At the DFT-r2SCAN level, KAl3O5 (potassium aluminum oxide) (#19) shows a D_calc of 2.79 g cm⁻³, a signed distance to the hull of all other phases (positive above) of 31 meV/atom and a cohesive energy per atom of 5.93 eV/atom.
According to DFT-r2SCAN, the intermetallic Mg2Cu3Be(311) surface (#212) has a surface formation energy of 1.52 J/m^2.
According to r²SCAN+rVV10, the (001) face of CoTe3 (cobalt telluride) (#58) (spin polarisation off) has an E_vac − E_F of 4.78 eV.
According to DFT-r2SCAN, Ruddlesden-Popper Ca4Ti3O10 has an incompressibility of 165 GPa.
At the DFT-r2SCAN level, ZrFe4Si2 (zirconium iron silicide) (#58) shows a calculated E_g of 0.00 eV.
According to DFT-r2SCAN, intermetallic MgRh5In4 (#12) has a heat of formation of -0.58 eV/atom.
At the DFT-r2SCAN level, Ti9In4C6 (P3m1) shows a net spin moment of 0.00 Bohr magnetons per atom.
At the DFT-HSE06 level, kesterite Cu2CdGeS4 (I-4) shows a calculated E_g of 1.67 eV. Measurements on Cu2CdGeS4 (orthorhombic wurtzite-like, Pmn21) find a band gap of 2.05 eV (quoted from earlier experiment).
At the r²SCAN+rVV10 level, Ba4SiN4 (#218) shows a shear elastic modulus of 15 GPa and a Young's modulus (Y) of 41 GPa.
At the r²SCAN+rVV10 level, GeB31P32 (#215) shows a D_calc of 3.07 g cm⁻³, a signed distance to the hull of all other phases (positive above) of 35 meV/atom, a cohesive energy per atom of 5.33 eV/atom and an electronic DOS g(E_F) of 0.08 per eV per atom.
According to RPBE, the intermetallic TmPt9Bi2(0001) surface (#164) has a RPBE-calculated sulfur adsorption energy ΔE_S* of -1.35 eV.
According to DFT-r2SCAN, LiCu3SiSe4 (#62) has a heat of formation of -0.49 eV/atom.
According to DFT-r2SCAN, the (201) surface of ThOs2P2 (P4/nmm) has a surface formation energy of 1.65 J/m^2.
According to DFT-PBEsol, intermetallic RuOs (#51) has a D_calc of 17.79 g cm⁻³, a signed distance to the hull of all other phases (positive above) of -2 meV/atom and an electronic DOS g(E_F) of 0.63 per eV per atom.
According to DFT-HSE06, Ag2CdSiSeS3 (#8) has a net spin moment of 0.00 Bohr magnetons per atom.
According to DFT-r2SCAN, the (150) surface of KNa10Al11O22 (Cm) (remark: may be polar) has a surface formation energy of 1.36 J/m^2.
At the r²SCAN+rVV10 level, GaAlTe2 (gallium aluminum telluride) (#36) shows a heat of formation of -0.44 eV/atom.
According to r²SCAN+rVV10, AlV(P2O7)2 (P21/c) has a volume of 11.6 Å^3/atom.
According to r²SCAN+rVV10, lithium aluminum telluride (#115) has a D_calc of 4.10 g cm⁻³, a signed distance to the hull of all other phases (positive above) of 21 meV/atom and a cohesive energy per atom of 3.40 eV/atom.
At the DFT-r2SCAN level, the WCS(10-11) surface (#186) (remark: may be polar) shows a surface formation energy of 1.84 J/m^2.
According to r²SCAN+rVV10, Ba2SnTe4 (barium tin telluride) (#11) has a volume of 39.5 Å^3/atom.
At the DFT-PBEsol level, Zr3Ge2C2 (#166) shows a heat of formation of -0.70 eV/atom.
At the DD-r²SCANH with spin-orbit coupling level, TlIn2(BO3)3 (P-3c1) shows a difference between the lowest direct and fundamental band gaps (E_dir − E_g) in DD-r2SCANH of 0.60 eV.
At the DD-RSH-CAM with spin-orbit coupling level, Cs2LiScCl6 (cesium lithium scandium chloride) (#225) shows a calculated E_g of 7.61 eV.
According to DFT-HSE06, ZnNiO2 (zinc nickel oxide) (#166) has a calculated E_g of 3.31 eV.
According to DFT-r2SCAN, the (11-1) face of InZrF7 (indium zirconium fluoride) (#14) (remark: perhaps lowered by a distortion) has a surface formation energy of 0.62 J/m^2.
According to DFT-r2SCAN, Ta2Co3IrGa2 (P-4m2) has a heat of formation of -0.43 eV/atom.
At the DFT-r2SCAN level, the intermetallic LiNiSn(100) surface (#59) (spin polarisation off) shows an E_vac − E_F of 3.63 eV.
At the r²SCAN+rVV10 level, Ba3HgTe3 (barium mercury telluride) (#129) shows an incompressibility of 30 GPa.
At the DFT-r2SCAN level, intermetallic VFePt2 (#123) shows a heat of formation of -0.54 eV/atom.
According to DFT-r2SCAN, Ca2Ag2InV3O12 (Cc) has a net spin moment of 0.00 Bohr magnetons per atom.
According to r²SCAN+rVV10, Ba2FeS4 (P21/m) has a heat of formation of -1.63 eV/atom.